Simulation summary

## Cd4Zn3Te7 in R3m, Tl substituting for Cd (site 1 of 4), 1 in 12
r2SCAN+D4 results
remark: doubtful
total spin moment per cell: 0.335 μ_B
largest single-site spin moment (m$_{max}$): 0.059 μ_B

## Nb$_3$Rh intermetallic in #223
MACE-MPA-0 (machine-learned potential) results
G$_H$: 77.16 GPa
Young's modulus (Voigt–Reuss–Hill average): 204.4 GPa
C11: 327.6 GPa
C12: 127.5 GPa
C44: 64.79 GPa
Voigt-Reuss-Hill Poisson ratio ν$_{VRH}$: 0.325

## Rb$_3$Na$_2$AuSb$_2$ (rubidium sodium gold antimonide) in #166, (11$\bar{2}$0) facet, 11.5 Å film
MS-PBEl results
E$_{vac}$ − E$_{VBM}$: 2.55 eV

## Al$_2$O$_3$ (aluminum oxide) in #14
HSE06 hybrid DFT results
mean atomic volume: 9.5 Å^3/atom
measured: Al2O3 (R-3c): volume = 8.49 Å³/atom (298 K, diffraction)

## Sc$_2$Pd$_2$Ag intermetallic in #127, (100) facet, 3.7 Å film
SOGGA results
remark: doubtful
electronic density of states near the Fermi level (within about 0.2 eV): 0.832 states/eV per atom

## La3Rh4Ga2 in C2/m
PET-OMat-S (machine-learned potential) results
remark: without LO-TO splitting
highest phonon wavenumber at q = 0 (without LO–TO splitting): 228 cm⁻¹

## LiBa$_2$AgP$_2$ (lithium barium silver phosphide) in #187, (11$\bar{2}$0) facet, 8.9 Å film
rev-vdW-DF2 results
remark: doubtful: it includes the strain energy of another functional's geometry
surface formation energy: 0.85 J/m2

## Rb$_2$NiSb$_2$ (rubidium nickel antimonide) in #63, (100) facet, 7.3 Å film
HSE06 hybrid DFT results
remark: doubtful: it includes the strain energy of another functional's geometry
surface formation energy: 0.15 J/m2

## AlGa$_3$PAs$_2$Sb in #1
HSE06 hybrid DFT results
average distance between Al and its 4 nearest neighbours: 2.486 Å

## Mg$_2$Y$_6$C (magnesium yttrium carbide) in #12
OFR2 results
electronic density of states near the Fermi level (within about 0.2 eV): 0.852 states/eV per atom

## Sc$_3$Ir$_2$Ga$_4$ intermetallic, (001)-oriented film, about 14 Å thick (on the ordered crystal's own axes), with Zn for the outermost Ga
DFT (PBEsol) results
nearest-neighbor distance averaged over all atoms: 2.611 Å
thickness excluding van der Waals radii: 12.09 Å
substituent–host nearest-neighbor distance in the film: 2.546 Å

## YRh$_2$Sn intermetallic in #194, neutral Rh$_{\mathrm{Y}}$ center, 32-atom cell, from the pure elements
HSE06 hybrid DFT results
remark: doubtful: it includes the strain energy of another functional's geometry
E$_{form}$: 3.17 eV